olivine lithium iron(II) phosphate was studied in rVV10 (remark: in its own antiferromagnetic order), where its net magnetic moment μ equals 0.00 μB per atom. Experimentally, LiFePO4 (Pnma) has a saturation moment per atom of 0.6286 μB (orthorhombic olivine, single crystal, in a saturating field, 5 K, pulsed-field magnetization).

Within r2SCAN+D4, orthorhombic BaFe$_{2}$Se$_{3}$ (Pnma, no. 62) (remark: in its own antiferromagnetic order) is found to have a net magnetic moment μ of 0.00 μB per atom.

Within HSE06+D3, C14 TiCr$_{2}$ is found to have a net magnetic moment μ of 0.06 μB per atom.

Within vdW-DF-cx, cubic Cs$_{2}$KMnF$_{6}$ (Fm$\bar{3}$m, no. 225) is found to have a net magnetic moment μ of 0.40 μB per atom.

kagome iron monogermanide was studied in optB86b-vdW (remark: in its own antiferromagnetic order), where its net magnetic moment μ equals 0.00 μB per atom. Experiment gives FeGe (cubic B20, P213) a saturation moment per atom of 0.5 μB.

Within HSE06, orthorhombic Cr$_{3}$B$_{4}$ (Immm, no. 71) (remark: in its own antiferromagnetic order) is found to have a net magnetic moment μ of 0.00 μB per atom.

Within revTPSS, spinel CdCr2O4 (Fd-3m) (remark: in its own antiferromagnetic order) is found to have a net magnetic moment μ of 0.00 μB per atom.

Within vdW-DF3-opt2, tetragonal FeSb$_{2}$O$_{4}$ (P4$_{2}$/mbc, no. 135) (remark: in its own antiferromagnetic order) is found to have a net magnetic moment μ of 0.00 μB per atom.

orthorhombic nickel orthovanadate (Ni$_{3}$V$_{2}$O$_{8}$) (Cmce, no. 64) was studied in r2SCAN+rVV10, where its net magnetic moment μ equals 0.15 μB per atom.

orthorhombic europic fluoride (EuF$_{3}$) (Pnma, no. 62) was studied in vdW-DF3-opt2, where its net magnetic moment μ equals 1.50 μB per atom.

Within PBE, hexagonal BaM (BaFe$_{12}$O$_{19}$) (P6$_{3}$/mmc, no. 194) is found to have a net magnetic moment μ of 0.62 μB per atom. Experimentally, BaFe12O19 (P63/mmc) has a saturation moment per atom of 0.625 μB (M-type hexaferrite, magnetoplumbite).

Within HSE06, L12 ThRh$_{3}$ is found to have a net magnetic moment μ of 0.00 μB per atom.

Tl2CeP2S7 (P21/c) was studied in BLYP (remark: it relaxed far from the starting structure), where its net magnetic moment μ equals 0.08 μB per atom.

cubic Co$_{2}$TiSi (Fm$\bar{3}$m, no. 225) was studied in vdW-DF3-opt2, where its net magnetic moment μ equals 0.49 μB per atom. In experiments on it, the net moment is 0.49 μB/atom (at 5 K, by SQUID magnetometry, on a polycrystal).

triclinic NaYbP$_{2}$S$_{6}$ (P$\bar{1}$, no. 2) was studied in vdW-DF2, where its net magnetic moment μ equals 0.10 μB per atom.

chalcopyrite copper iron disulfide was studied in rVV10 (remark: in its own antiferromagnetic order), where its net magnetic moment μ equals 0.00 μB per atom.

Within r2SCAN+D4, orthorhombic Ba$_{2}$GdInSe$_{5}$ (Cmc2$_{1}$, no. 36) (remark: in its own antiferromagnetic order) is found to have a net magnetic moment μ of 0.00 μB per atom.

Within optB86b-vdW, tetragonal Heusler Rh$_{2}$FeSn is found to have a net magnetic moment μ of 0.96 μB per atom. When it is measured, the saturation moment per atom is 0.925 μB (tetragonally distorted Heusler, 4.2 K).

Within LDA, GdRh (Pm-3m) (remark: in its own antiferromagnetic order) is found to have a net magnetic moment μ of 0.00 μB per atom. Experiment gives GdRh (phase not stated) a saturation moment per atom of 3.3 μB (4.2 K).

HoFeO3 (Pnma) was studied in B3LYP (remark: in its own antiferromagnetic order; 4f moments left out), where its net magnetic moment μ equals 0.00 μB per atom. When it is measured, the saturation moment per atom is 0.0082 μB (orthoferrite, in a saturating field, weak ferromagnetic moment of canted antiferromagnet).

Within PBE+D3, monoclinic K$_{2}$FeGe$_{3}$Se$_{8}$ (P2$_{1}$, no. 4) (remark: D3 may have made this false; in its own antiferromagnetic order) is found to have a net magnetic moment μ of 0.00 μB per atom.

cubic La$_{3}$Se$_{4}$ (I$\bar{4}$3d, no. 220) was studied in SCAN, where its net magnetic moment μ equals 0.00 μB per atom.

Within RPBE, cubic MgNi$_{3}$C (Pm$\bar{3}$m, no. 221) is found to have a net magnetic moment μ of 0.00 μB per atom.

Within optB86b-vdW, perovskite samarium orthochromite (remark: in its own antiferromagnetic order; 4f moments left out) is found to have a net magnetic moment μ of 0.00 μB per atom.